Calculated properties

| Formula | Symmetry | System | Theory | Remark | Mean atomic volume [Å³ per atom] | experimental value |
|---|---|---|---|---|---|---|
| Fe₃NiB₄ | #6 | (010) plane strained biaxially by +0.8% | PET-OMat-S (machine-learned potential) | - | 8.0 | - |
| ordered PdSi₀.₅Ge₀.₅ | #4 | - | r2SCAN | doubtful: it relaxed to a cell whose proportions differ from the given one's by over 8% | 16.0 | - |
| ordered Sn₀.₅Ge₀.₅Te | #31 | (010) plane strained biaxially by +1.6% | rVV10 | - | 32.8 | - |
| ordered AlP₀.₆As₀.₄ | #160 | - | MACE-MPA-0 (machine-learned potential) | - | 21.7 | - |
| tetrataenite (NiFe) | - | - | SevenNet-l3i5 (machine-learned potential) | - | 11.3 | volume 11.49 Å³/atom (diffraction) |
| cinnabar-type mercuric telluride | - | P = 2 GPa | PW91 | - | 28.5 | HgTe (F-43m) at ambient pressure: volume 34.01 Å³/atom (diffraction) |
| W₂MoSi₆ | #21 | under uniaxial strain of +1.5% in the [100] direction | PET-OMAD-S (machine-learned potential) | - | 13.4 | - |
| Cs2HgF4 | I4/mmm | -1.5% biaxial strain in the (001) plane | LDA | - | 20.3 | - |
| HfNbN₂ | #141 | - | PBE | - | 11.2 | - |
| Li2TaSbO6 | R3 | - | PBEsol | - | 10.6 | - |
| ordered Zr₀.₂₅Ti₀.₇₅O₂ | #8 | (010) plane strained biaxially by +1% | PBEsol | - | 12.2 | - |
| FePtNi₆ | #25 | - | MACE-MPA-0 (machine-learned potential) | - | 11.7 | - |
| AlBN₂ | #156 | - | PET-OMAD-S (machine-learned potential) | - | 8.2 | - |
| CoNi | #194 | - | PBEsol | - | 10.4 | - |
| β-tin(II) telluride | - | - | PBE | - | 33.4 | volume 31.11 Å³/atom (diffraction) |
| ordered Na₁.₅Li₁.₅P | #156 | - | PBE | - | 19.4 | - |
| HfVPtSe6 | P3m1 | -1% biaxial strain in the (11-20) plane | PBE+D3(BJ) | - | 21.1 | - |
| Ti₂Fe₄SnC | #123 | P = 5 GPa | SevenNet-l3i5 (machine-learned potential) | doubtful: it relaxed to a cell whose proportions differ from the given one's by over 8% | 11.8 | - |
| VPbS₂ | #194 | (112̄0) plane strained biaxially by -1% | r2SCAN | - | 19.9 | - |
| hexagonal lithium antimonide | - | - | PBE | - | 19.7 | volume 19.88 Å³/atom (diffraction) |
| TiNb₂TaC₄ | #10 | under uniaxial strain of +1.5% in the [100] direction | MACE-MPA-0 (machine-learned potential) | - | 11.1 | - |
| Cu₂GaAlO₄ | #164 | - | PBE | - | 10.8 | - |
| HfZrGe₂O₈ | #3 | (100) plane strained biaxially by +0.5% | PBEsol | - | 12.2 | - |
| Zn₂SnGeO₆ | #146 | (101̄0) plane strained biaxially by +1.6% | SevenNet-0 (machine-learned potential) | - | 11.0 | - |
| NbW₄MoC₆ | #187 | - | PET-MAD-S 1.6 (machine-learned potential) | - | 10.7 | - |
| Cd₆S₅Te | #156 | - | revPBE | - | 28.6 | - |
| AsS | Fm-3m | - | PBEsol | - | 18.9 | AsS (P21/c): volume 25.00 Å³/atom (293 K, diffraction) |
| Sc₂Ni₂N₃Cl₃ | #187 | - | PET-OMat-S (machine-learned potential) | - | 15.3 | - |
| Sn₂Si₃C₂Ge₃ | #160 | (0001) plane strained biaxially by +1.2% | SevenNet-l3i5 (machine-learned potential) | doubtful: it relaxed to a cell whose proportions differ from the given one's by over 8% | 19.4 | - |
| C16 Zr₂Ni | - | - | PET-MAD-S 1.6 (machine-learned potential) | - | 18.6 | volume 18.32 Å³/atom (diffraction) |
| sinoite (disilicon dinitride oxide) | - | under uniaxial strain of +0.5% in the [001] direction | PBE | - | 12.2 | unstrained Si2N2O (Cmc21): volume 11.70 Å³/atom (diffraction) |
| ScCu₃Ga₂O₆ | #12 | - | SevenNet-0+D3(BJ) (machine-learned potential) | - | 11.7 | - |